Computed values

Task: estimate the DFT-r2SCAN result for Zn₅Rb₂Sb₄ [Cmcm] (lattice parameters b < a < c) (remark: without dispersion, so weakly bound layers or chains may lie too far apart).
Answer: cell length a 12.415 Å, b-axis length 7.603 Å and lattice parameter c 12.475 Å
In the lab, it shows a = 12.398, b = 7.552, c = 12.451 Å (200 K, diffraction, on the paper's own axes).

Task: estimate the DFT-PBEsol result for wurtzite Al0.75Sc0.25N with Ga on 8.33% of the cation sites (stress-free, one quasi-random Al32Sc12Ga4N48 cell).
Answer: cell length a 3.229 Å and lattice constant c 5.022 Å

Q: What does DFT-r2SCAN give for NaCl-type AlN with 25% Mg and 25% Zr substitution on the cation sublattice (unstressed, disorder represented by a single Al₂₄Mg₁₂Zr₁₂N₄₈ quasirandom cell) (remark: not checked against measurements)?
A: The cell length a is 4.299 Å.

Task: estimate the r2SCAN+rVV10 result for wurtzite AlN alloyed with B at 8.33% of the cation sites ((0001) film, equibiaxial strain -1%, one SQS realization, cell contents Al₄₄B₄N₄₈) (remark: not checked against measurements).
Answer: cell length a 3.031 Å and lattice constant c 4.934 Å

Task: estimate the r2SCAN+rVV10 result for polar orthorhombic (Pca2_1) HfO₂, Gd on 12.5% of cation sites, Ce on 6.25% of cation sites, compensating O vacancies on 3.12% of O sites (unstressed, disorder represented by a single Hf₂₆Gd₄Ce₂O₆₂ quasirandom cell) (remark: not checked against measurements; the polar phase is strongly distorted).
Answer: cell length a 5.234 Å, b-axis length 5.120 Å and lattice constant c 5.129 Å

Q: What does DFT-r2SCAN give for B4 AlN with 2.08% P occupancy of the anion site (Al₄₈PN₄₇ supercell, zero stress) (remark: not checked against measurements)?
A: The cell length a is 3.123 Å and the lattice constant c is 5.006 Å.

Task: estimate the DFT (LDA) result for the polar Pca2₁ phase of ZrO₂ with 6.25 cat.% Te (unstressed, disorder represented by a single Zr₃₀Te₂O₆₄ quasirandom cell) (remark: not checked against measurements).
Answer: cell length a 5.235 Å, b-axis length 5.032 Å and lattice constant c 5.041 Å

Task: estimate the DFT-r2SCAN result for Al₀.₆₇Sc₀.₃₃N, layered hexagonal, buckling suppressed by constraint, La dopant on 8.33% of cation sites (-2% biaxial strain relative to the wurtzite phase's (0001) plane, one Al₂₈Sc₁₆La₄N₄₈ SQS cell) (remark: not checked against measurements).
Answer: cell length a 3.267 Å and lattice constant c 4.890 Å

Q: What does DFT-r2SCAN give for Gd-substituted Al₀.₆₇Sc₀.₃₃N in the zinc blende structure, with a Gd cation site fraction of 12.5% (unstressed, disorder represented by a single Al₂₆Sc₁₆Gd₆N₄₈ quasirandom cell) (remark: not checked against measurements)?
A: The cell length a is 4.653 Å.

Q: What does DFT-r2SCAN give for layered hexagonal (held flat) GaN with Zn on 16.7% of the cation sites and Ta on 8.33% of the cation sites (stress-free, one quasi-random Ga36Zn8Ta4N48 cell) (remark: not checked against measurements)?
A: The cell length a is 3.349 Å and the lattice constant c is 4.697 Å.

Task: estimate the DFT-PBEsol result for wurtzite ZnS with Ca on 16.7% of the cation sites (stress-free, one quasi-random Zn40Ca8S48 cell) (remark: not checked against measurements).
Answer: cell length a 3.903 Å and lattice constant c 6.259 Å

Task: estimate the r2SCAN+rVV10 result for RP-phase Ba₃Ti₂O₇ (-2% biaxially strained (001) film, I4/mmm structure, axes as in the high-symmetry RP parent cell, a ≤ b) (remark: not checked against measurements).
Answer: a-axis length 3.930 Å, cell length b 3.930 Å, lattice parameter c 21.509 Å, V/f.u. 166.10 Å³ and average cation–anion–cation bond angle between linked octahedra 179.5 °

Q: What does r2SCAN+rVV10 give for GaN in the flat-layer P6_3/mmc-type hexagonal structure (planarity imposed), with Li on 8.33% and Nb on 8.33% of cation sites (unstressed, disorder represented by a single Ga₄₀Li₄Nb₄N₄₈ quasirandom cell) (remark: not checked against measurements)?
A: The cell length a is 3.330 Å and the lattice constant c is 4.670 Å.

Task: estimate the DFT-r2SCAN result for vacancy-compensated Ca-substituted B1-Al₀.₆₇Sc₀.₃₃N (dopant cation fraction 6.25%, 2.08% of N sites empty) (unstressed, disorder represented by a single Al₂₉Sc₁₆Ca₃N₄₇ quasirandom cell) (remark: not checked against measurements).
Answer: cell length a 4.280 Å

Q: What does r2SCAN+rVV10 give for layer-ordered wurtzite AlN with La on 25% of cation sites, all in every second (0001) cation layer (Al₃₆La₁₂N₄₈ supercell, zero stress) (remark: not checked against measurements)?
A: The cell length a is 3.306 Å and the lattice constant c is 5.388 Å.

Task: estimate the DFT-r2SCAN result for Pt₂LuSi₂ [I4/mmm].
Answer: cell length a 4.141 Å and lattice parameter c 9.752 Å
When Pt2LuSi2 (I4/mmm) is measured, a = 4.095, c = 9.939 Å (diffraction).